DFT results

r2SCAN meta-GGA run on Sc2NS (R-3m) finished: volume = 14.3 Å^3/atom
DFT (PBEsol) run on yttrium dichloride (P6_3/mmc) finished: volume = 26.3 Å^3/atom
r2SCAN+rVV10 run on NF3 (I-43m) finished: volume = 14.2 Å^3/atom
r2SCAN meta-GGA run on Cs2GePb (I4_1cd) finished: volume = 44.3 Å^3/atom
r2SCAN+rVV10 run on BBr3Mo8S16 (R3) finished: volume = 20.1 Å^3/atom
r2SCAN meta-GGA run on BaGa2N2Na2O2 (P4_2/m) finished: volume = 14.1 Å^3/atom
DFT (PBEsol) run on BaPPtSi2 (I4mm) finished: volume = 18.9 Å^3/atom
r2SCAN meta-GGA run on MoTc3Zr2 (P6_3/mmc) finished: volume = 17.3 Å^3/atom
r2SCAN meta-GGA run on NaBiSiS4 (P4/nnc) finished: volume = 27.3 Å^3/atom
r2SCAN meta-GGA run on ordered CuIn0.5Ga0.5S2 (I-42m) finished: volume = 19.8 Å^3/atom
r2SCAN meta-GGA run on N4OTi4 (I4/mmm) finished: volume = 10.1 Å^3/atom
r2SCAN meta-GGA run on MoAl3 (Immm) finished: volume = 14.9 Å^3/atom; vs experiment: MoAl3 (Cm): volume = 15.11 Å³/atom (diffraction)
r2SCAN meta-GGA run on C5Nb2TiW2 (R-3m) finished: volume = 10.6 Å^3/atom
DFT (PBEsol) run on Cs7Ag4 (C2/m) finished: volume = 75.2 Å^3/atom
HSEsol run on MgBe4Te5 (P21) finished: volume = 23.8 Å^3/atom
r2SCAN meta-GGA run on CoZn (I4_1/amd) finished: volume = 12.1 Å^3/atom